Calculated properties

- WCo2Al (space group Fm-3m), no spin: DFT-LDA (remark: doubtful: it includes the strain energy of another functional's geometry) energy relative to the ferromagnetic start 17.09 meV per Co atom
- Pb2SnNb3O9 (space group P-3m1), biaxially strained by +1.6% in the (0001) plane: r²SCAN lattice constant a 5.840 Å, lattice constant c 6.810 Å, density 7.891 g/cm³, mean distance to the nearest neighbour 2.188 Å, shortest distance from Sn to its first shell of neighbours 2.826 Å, longest distance from Sn to its first shell of neighbours 2.920 Å
- Al3B5P8 (space group P3m1): r2SCAN+D3(BJ) calculated band gap 0.00 eV
- ZnCd3Te4 (space group P-43m): mBJ hole mass (harmonic mean over directions) 0.314 m_e
- B2 NiAl (space group Pm-3m): rev-vdW-DF2 bulk modulus 164 GPa [observed: bulk modulus 158 GPa]
- HfNbN2 (space group P-6m2): PET-OMat-S (machine-learned potential) lowest optical phonon at the zone centre (negative if imaginary) 150.3 cm⁻¹
- HfSnS4 (space group P3m1), biaxially strained by -2% in the (0001) plane: PET-OMat-S+D3(BJ) (machine-learned potential) energy relative to the unstrained cell 9.625 meV/atom, mean in-plane stress, positive in tension -3.576 GPa
- HfNbTi2O8 (space group Pmmm), biaxially strained by -2% in the (100) plane: GGA-PBE longest distance from Hf to its first shell of neighbours 2.050 Å, strain normal to the (100) plane 1.571 %
- CaFeH3 (space group Pm-3m): GGA-PBE net moment 0.21 μB per atom
- Ti5MoN6 (space group C2/m), uniaxial strain ∥ [001]: -2.4%: r²SCAN longest distance from Mo to its first shell of neighbours 2.175 Å, mean transverse strain 0.654 %
- YCoPb5 (space group P4/mmm): PET-OMat-S (machine-learned potential) elastic constant C44 2.96 GPa, Poisson's ratio (Hill average) 0.425
- CaHg2Sb2 (space group I4/mmm), at p = 4 GPa: PBE+D3 density of states within about 0.2 eV of the Fermi level 0.499 states/eV per atom
- silver niobate (space group P4/mbm), +2% biaxial (001) strain at constant perpendicular cell length: MACE-MPA-0 (machine-learned potential) energy relative to the unstrained cell 10.24 meV/atom, mean in-plane stress, positive in tension 6.074 GPa
- CdZnTe2 (space group P-4m2), uniaxial strain ∥ [001]: +1.6%: Stillinger-Weber (force field) volume 31.2 Å³ per atom
- Pt4Ge3Si3 (space group P-6m2): PET-MAD-S 1.6 (machine-learned potential) lowest optical phonon at the zone centre (negative if imaginary) 16.23 cm⁻¹
- MnP-type iron arsenide, at p = 20 GPa: CHGNet 0.3.0 (machine-learned potential) (remark: doubtful: it relaxed to a cell whose proportions differ from the given one's by over 8%) volume 11.8 Å³ per atom [observed: FeAs (Pnma) at ambient pressure: volume 13.82 Å³/atom (diffraction)]